## V6O13 (Fmmm)
HSE06 hybrid DFT results
theoretical bandgap: 0.00 eV
lab value: V6O13 (phase not stated): band gap 0.12 eV (100 K, insulating phase, approximate, angle-integrated photoemission gap, soft X-ray photoemission)

## Fe2RhAu (P4/mmm)
HSE06 hybrid DFT results
theoretical bandgap: 0.00 eV

## KPd$_2$(PO$_4$)$_3$ (R-3)
HSE06 hybrid DFT results
theoretical bandgap: 2.89 eV

## BaIn2Se4 (Cccm)
r2SCAN+rVV10 results
theoretical bandgap: 2.36 eV
lab value: BaIn2Se4 (Fddd): band gap 2.62 eV (single crystal, 11 K, optical energy gap)

## SrCu$_2$Ge (P6$_3$/mmc)
HSE06 hybrid DFT results
theoretical bandgap: 0.00 eV

## Y$_3$ONS$_2$ (C2/m)
HSE06 hybrid DFT results
theoretical bandgap: 3.23 eV

## Ba4Nb2TeO12 (R3m)
HSE06 hybrid DFT results
theoretical bandgap: 4.43 eV

## V$_{14}$Cr (P4$_2$/mnm)
r2SCAN meta-GGA results
theoretical bandgap: 0.00 eV